Calculations on Ca2NpS4 (space group Pbam) with r²SCAN shifted to the HSE06 gap yield a n∞ of 2.28, an optical permittivity ε_opt of 5.18, a refractive index at 589 nm of 2.40, a double refraction at long wavelengths of 0.074, a birefringence (λ = 589 nm) of 0.112 and a direct absorption edge (α = 1 μm⁻¹) of 2.61 eV.
Calculations on TlNpSn2Cl8 (space group P-1) with r²SCAN+rVV10 shifted to the HSE06 gap yield a n∞ of 1.92, an optical permittivity ε_opt of 3.71, a refractive index at 589 nm of 1.98, a double refraction at long wavelengths of 0.073, a birefringence (λ = 589 nm) of 0.080 and an Abbe value of 24.
With r²SCAN shifted to the HSE06 gap, we obtain for SrGe2O5 (space group Cmce) a n∞ of 1.86, an optical permittivity ε_opt of 3.44, a refractive index at 589 nm of 1.88, a double refraction at long wavelengths of 0.019, a birefringence (λ = 589 nm) of 0.020 and an Abbe value of 49.
Calculations on terbium orthoferrite (TbFeO3) (space group Pnma) with r²SCAN+U shifted to the HSE06 gap yield a n∞ of 2.18, an optical permittivity ε_opt of 4.77, a refractive index at 589 nm of 2.26, a double refraction at long wavelengths of 0.045, a birefringence (λ = 589 nm) of 0.053 and an Abbe value of 19. Experimentally, it has an electronic permittivity of 4.79 (orthorhombic perovskite, single crystal, along b, 300 K, infrared reflectivity fit).
With r²SCAN shifted to the HSE06 gap, we obtain for MgBe2P2 (space group P-3m1) a n∞ of 2.93, an optical permittivity ε_opt of 8.57, a refractive index at 589 nm of 3.14, a double refraction at long wavelengths of 0.075, a birefringence (λ = 589 nm) of 0.096 and a direct absorption edge (α = 1 μm⁻¹) of 3.80 eV.
With r²SCAN shifted to the HSE06 gap+SOC, we obtain for CaAcBiTe (space group R3m) a n∞ of 3.17, an optical permittivity ε_opt of 10.0, a refractive index at 589 nm of 3.39, a double refraction at long wavelengths of 0.056, a birefringence (λ = 589 nm) of 0.074 and a direct absorption edge (α = 1 μm⁻¹) of 1.06 eV.
Calculations on PaPdGeH (space group P3m1) with r²SCAN shifted to the HSE06 gap yield a n∞ of 6.21, an optical permittivity ε_opt of 38.5, a refractive index at 589 nm of 3.66, a double refraction at long wavelengths of 1.195, a birefringence (λ = 589 nm) of 0.185 and a direct absorption edge (α = 1 μm⁻¹) of 0.58 eV.
With r²SCAN shifted to the HSE06 gap, we obtain for SrCaPdO3 (space group C2/m) a n∞ of 2.18, an optical permittivity ε_opt of 4.73, a refractive index at 589 nm of 2.28, a double refraction at long wavelengths of 0.225, a birefringence (λ = 589 nm) of 0.293 and a direct absorption edge (α = 1 μm⁻¹) of 3.36 eV.